Calculated properties

| compound | symmetry | functional | remark | cell volume per atom [Å^3/atom] | measured |
|---|---|---|---|---|---|
| diamond-cubic Ge | Fd-3m | HSE | - | 23.0 | volume 22.63 Å³/atom (diffraction) |
| CaI2 | P-3m1 | r2SCAN0 | - | 42.7 | - |
| Ba2BiFeS5 | Pnma | r2SCAN0 | - | 27.3 | volume 26.52 Å³/atom (293 K, diffraction) |
| tetragonal thallium indium diselenide | - | LDA | - | 26.0 | volume 27.77 Å³/atom (diffraction) |
| KPb2Cl5 | P21/c | r²SCAN | it relaxed far from the starting structure | 27.9 | volume 27.44 Å³/atom (diffraction) |
| B2 nickel titanium | - | HSEsol | - | 13.4 | TiNi (P21/m): volume 13.70 Å³/atom (diffraction) |
| orthorhombic copper(II) telluride | - | revPBE+D3 | - | 20.3 | volume 22.45 Å³/atom (diffraction) |
| quicklime (CaO) | - | HSE06+D3 | - | 13.3 | volume 13.92 Å³/atom (300 K, diffraction) |
| tetraindium tritelluride (In4Te3) | Pnnm | LDA | - | 30.1 | volume 31.62 Å³/atom (diffraction) |
| ZnB12O14(OH)10 | P21/c | BLYP | - | 9.6 | volume 8.94 Å³/atom (296 K, diffraction) |
| Hg3AsS4Br | P63mc | r2SCAN0 | - | 25.9 | - |
| antifluorite potassium telluride | - | r²SCAN | - | 45.6 | volume 45.15 Å³/atom (diffraction) |
| mullite-type Bi2Fe4O9 | - | r2SCAN+D4 | - | 13.4 | volume 13.34 Å³/atom (diffraction) |
| 1T-TiTe2 | P-3m1 | revPBE+D3 | - | 24.2 | volume 26.76 Å³/atom (diffraction) |
| BaMnF4 | Cmc21 | r2SCANh | - | 15.8 | volume 15.93 Å³/atom (245 K, diffraction) |
| LaOs2 | P63/mmc | HSE | - | 18.9 | LaOs2 (Fd-3m): volume 19.29 Å³/atom (diffraction) |